{"compound": "ZnCu7", "space_group": "Fm-3m", "method": "PET-OMat-S (machine-learned potential)", "remark": "without LO-TO splitting", "highest Γ-point phonon frequency [cm⁻¹]": 244}
{"compound": "TiMoS₄", "space_group": "R3m, rhombohedral", "method": "GFN1-xTB (tight binding)", "remark": "doubtful: it relaxed to a cell whose proportions differ from the given one's by over 8%; without LO-TO splitting", "highest Γ-point phonon frequency [cm⁻¹]": 394}
{"compound": "CdHfN2", "space_group": "P3m1", "method": "SevenNet-0 (machine-learned potential)", "remark": "without LO-TO splitting", "highest Γ-point phonon frequency [cm⁻¹]": 578}
{"compound": "Zr₂TiSiO₈", "space_group": "Imm2, orthorhombic", "method": "MACE-MPA-0 (machine-learned potential)", "remark": "without LO-TO splitting", "highest Γ-point phonon frequency [cm⁻¹]": 795}
{"compound": "VRu2Si", "space_group": "Fm-3m", "method": "DFT (r2SCAN)", "remark": "not the ground state; without LO-TO splitting", "highest Γ-point phonon frequency [cm⁻¹]": 300}
{"compound": "ordered K₀.₅Na₀.₅CuSe", "space_group": "P3̄m1, trigonal", "method": "DFT (LDA)", "remark": "without LO-TO splitting", "highest Γ-point phonon frequency [cm⁻¹]": 229}
{"compound": "Ti₂CoIr₃", "space_group": "R3̄m, rhombohedral", "method": "SevenNet-0 (machine-learned potential)", "remark": "without LO-TO splitting", "highest Γ-point phonon frequency [cm⁻¹]": 358}
{"compound": "CaPbCdO₂Br₂", "space_group": "Cm, monoclinic", "method": "DFT (PBEsol)", "remark": "without LO-TO splitting", "highest Γ-point phonon frequency [cm⁻¹]": 506}
{"compound": "AsSeO", "space_group": "I4/mmm, tetragonal", "method": "hybrid DFT (HSE06)", "remark": "without LO-TO splitting", "highest Γ-point phonon frequency [cm⁻¹]": 407}
{"compound": "SrYZn₄", "space_group": "Immm, orthorhombic", "method": "DFT (PBEsol)", "remark": "without LO-TO splitting", "highest Γ-point phonon frequency [cm⁻¹]": 186}
{"compound": "AgAlSiS₄", "space_group": "I4̄, tetragonal", "system": "biaxial ε_∥ = -0.5%, (001) plane", "method": "DFT (PBEsol)", "remark": "without LO-TO splitting", "highest Γ-point phonon frequency [cm⁻¹]": 517}
{"compound": "NbAuAl", "space_group": "P6₃/mmc, hexagonal", "method": "MACE-MPA-0 (machine-learned potential)", "remark": "without LO-TO splitting", "highest Γ-point phonon frequency [cm⁻¹]": 257}
{"compound": "KLiCu2Br4", "space_group": "I222", "system": "+1% uniaxial strain along [010]", "method": "DFT (PBEsol)", "remark": "without LO-TO splitting", "highest Γ-point phonon frequency [cm⁻¹]": 305}
{"compound": "AgAl3", "space_group": "Pmmm", "system": "on the lattice of NiAl3", "method": "BEEF-vdW", "remark": "without LO-TO splitting", "highest Γ-point phonon frequency [cm⁻¹]": 412}
{"compound": "ordered Sn₀.₅Si₀.₅HfO₄", "space_group": "Immm, orthorhombic", "method": "DFT (PBEsol)", "remark": "without LO-TO splitting", "highest Γ-point phonon frequency [cm⁻¹]": 811}
{"compound": "brookite titanium dioxide", "space_group": "Pbca, orthorhombic", "system": "uniaxial strain ∥ [001]: -1.6%", "method": "DFT (r2SCAN)", "remark": "without LO-TO splitting", "highest Γ-point phonon frequency [cm⁻¹]": 872, "measured": "unstrained TiO2 (rutile, P42/mnm): highest zone-centre phonon 826 cm⁻¹ (Raman)"}
{"compound": "H5NCl2", "space_group": "Imm2", "method": "rVV10", "remark": "without LO-TO splitting", "highest Γ-point phonon frequency [cm⁻¹]": 3171}
{"compound": "SrLa₂Ga₃", "space_group": "P4/mmm, tetragonal", "method": "PET-OMat-S (machine-learned potential)", "remark": "without LO-TO splitting", "highest Γ-point phonon frequency [cm⁻¹]": 124}
{"compound": "TiSnS₂Se₂", "space_group": "Pm, monoclinic", "system": "at 4 GPa", "method": "r²SCAN+D3(BJ)", "remark": "without LO-TO splitting", "highest Γ-point phonon frequency [cm⁻¹]": 346}
{"compound": "TiSn₂S₆", "space_group": "P3̄1m, trigonal", "method": "rVV10", "remark": "without LO-TO splitting", "highest Γ-point phonon frequency [cm⁻¹]": 307}
{"compound": "V₂CPb", "space_group": "P6₃/mmc, hexagonal", "method": "PET-OMat-S (machine-learned potential)", "remark": "without LO-TO splitting", "highest Γ-point phonon frequency [cm⁻¹]": 640}
{"compound": "ordered MgTe₀.₂₅Se₀.₇₅", "space_group": "Pm3̄m, cubic", "system": "biaxial ε_∥ = +2%, (111) plane", "method": "PBEsol+D3(BJ)-ATM", "remark": "without LO-TO splitting", "highest Γ-point phonon frequency [cm⁻¹]": 280}
{"compound": "PtCo₃Si₄", "space_group": "R3, rhombohedral", "method": "DFT (r2SCAN)", "remark": "without LO-TO splitting", "highest Γ-point phonon frequency [cm⁻¹]": 407}
{"compound": "MgGaAlO₄", "space_group": "Imma, orthorhombic", "method": "MACE-MPA-0 (machine-learned potential)", "remark": "without LO-TO splitting", "highest Γ-point phonon frequency [cm⁻¹]": 692}